DFT results

When Hf₃Ge₂ (P4/mbm) is calculated with r²SCAN+rVV10, the theoretical density is 12.18 g/cm³, the energy relative to the most stable decomposition products is -14 meV/atom, the cohesive energy E_c is 6.43 eV per atom and the electronic DOS g(E_F) is 0.61 per eV per atom. We ran r²SCAN+rVV10 on AgZn₃GaS₅ (P1) and found that its K_0 is 77 GPa. We ran r²SCAN on the (110) surface of La3B2N4 (Immm) and found that its surface energy per unit area is 1.06 J/m². When the (101) surface of SrAuIn (Pnma) is calculated with r²SCAN, the work function φ is 2.54 eV. When Fe₅SiB₂(0 0 1) surface (I4/mcm) (slab: large) is calculated with learned potential, on a structure that it relaxed and DFT didn't, the MLIP adsorption energy of O (MLIP-relaxed structure, no DFT relaxation) is -0.36 eV. We ran r²SCAN on CeNiZn (P-62m) and found that its ΔH_f is -0.37 eV per atom. We ran RPBE on RhBiSb (P2₁/c) (remark: on (100)) and found that its EDL capacitance calculated with the RPBE functional is 18.0 μF/cm² and its potential of zero charge (RPBE) is -0.48 V. We ran r²SCAN+rVV10 on potassium tin tribromide (Pnma) and found that its ΔH_f is -1.31 eV per atom. We ran r²SCAN+rVV10 on a neutral Va_Se center in Ag₂ZnSiSe₄ (I-4) and found that its vacancy-induced change in total magnetic moment is 0.00 Bohr magnetons. When GeAs2Se4 (R-3m) is calculated with r²SCAN+rVV10, the ΔH_f is -0.12 eV per atom. We ran r²SCAN on Cu₃PtO₆ (Cmmm) and found that its magnetic moment is 0.00 μ_B/atom. When ZrMnSi₂ (Immm) is calculated with r²SCAN, the maximum local moment m_max is 2.45 Bohr magnetons, the net magnetization is 0.00 T, the abs((N_↑ − N_↓)/(N_↑ + N_↓)) at E_F is 0.00 % and the energy by which FM order is favored over the best competing order is -40 meV per magnetic atom. We ran r²SCANh on MnIn₇As₈S₃₂ (I-4) and found that its theoretical density is 3.28 g/cm³ and its energy relative to the most stable decomposition products is 91 meV/atom. We ran r²SCAN+rVV10 on Cu₂SiTe₂S (Imm2) and found that its elongation of the equilibrium morphology is 1.15, its flatness of the Wulff polyhedron is 1.225, its relative area of the most exposed facet family in the Wulff construction is 47 %, its surface energy weighted by Wulff facet area fractions is 0.34 J/m², its 5 nm particle formation energy is -0.104 eV per atom and its degree of sphericity of the equilibrium crystal habit is 0.87. Experimentally, BaGe6 (Cmcm) has a volume of 22.73 Å³/atom (293 K, diffraction). When BaGe₆ (Cmcm) is calculated with r²SCAN, the V/N is 23.1 Å3/atom. We ran HSE06 on BiGa₂Se₄ (P4/nnc) and found that its calculated direct band gap is 2.86 eV. When Fe2VSi (Fm-3m) is calculated with r²SCAN, the ΔH_f is -0.36 eV per atom. When Y on Sr's site in Sr4Bi2O (I4mm) is calculated with a hydrogen-like model (on r²SCAN+rVV10's band mass) (remark: a hydrogen-like estimate), the defect donor level below the conduction band edge is 0.01 eV and the deepest defect transition level, from the nearer of the VBM and CBM is 0.01 eV. We ran r²SCAN on Hf2Co2Ga (Immm) and found that its Fermi velocity (RMS average) is 3.98 10⁵ m/s. We ran r²SCAN+rVV10 on Sc₅GeS₄ (I4/m) and found that its shear modulus μ is 65 GPa and its Young's modulus is 161 GPa. We ran r²SCAN+U+rVV10 on PdV₂O₆ (P4₂/mnm) and found that its calculated direct band gap is 0.70 eV. When Ba₂Sc₂Ge₂O (I4/mmm) is calculated with r²SCAN+rVV10, the ΔH_f is -1.58 eV per atom. When YbAuSn (P-6m2) is calculated with r²SCAN+rVV10, the shear modulus μ is 40 GPa and the Young's modulus is 103 GPa. We ran r²SCAN+rVV10 on Hf₃SnO₈ (P2) and found that its theoretical density is 8.98 g/cm³, its energy relative to the most stable decomposition products is 40 meV/atom and its cohesive energy E_c is 7.21 eV per atom. When LaPdIn4 (Cmcm) is calculated with r²SCAN, the theoretical density is 8.08 g/cm³, the energy relative to the most stable decomposition products is -14 meV/atom, the cohesive energy E_c is 3.57 eV per atom and the electronic DOS g(E_F) is 0.32 per eV per atom. We ran r²SCAN (on a learned potential's structures, which DFT didn't relax again where its forces were small, with any size correction from that potential's own relaxations) on monoclinic molybdenum dioxide (P2₁/c) (ion: H, by: interstitial, directions: 1) and found that its migration energy E_m of H_i along the easiest route is 1.007 eV. We ran r²SCAN on Cu₂ZnIn₂S₅(5 0 1) surface (C222₁) and found that its surface energy per unit area is 0.56 J/m². When TaNi(0001) surface (R-3m) is calculated with r²SCAN, the CH₄ adsorption energy ΔE_ads in the molecular state from r2SCAN is -0.26 eV. We ran HSE06 on BiRu₂O₆ (P-31m) (remark: the magnetic order is undecided) and found that its magnetic moment is 0.00 μ_B/atom. When Pb₇MnSn₈Te₁₆ (Cm) is calculated with r²SCAN, the shear modulus μ is 19 GPa and the Young's modulus is 47 GPa. We ran r²SCAN on LaNi₃Rh₂ (Cmmm) and found that its theoretical density is 9.45 g/cm³, its energy relative to the most stable decomposition products is 36 meV/atom, its cohesive energy E_c is 5.12 eV per atom and its electronic DOS g(E_F) is 1.00 per eV per atom. When Cd₃Se₂S (Cc) is calculated with HSE06, the calculated direct band gap is 1.64 eV, the theoretical density is 5.26 g/cm³ and the energy relative to the most stable decomposition products is 4 meV/atom.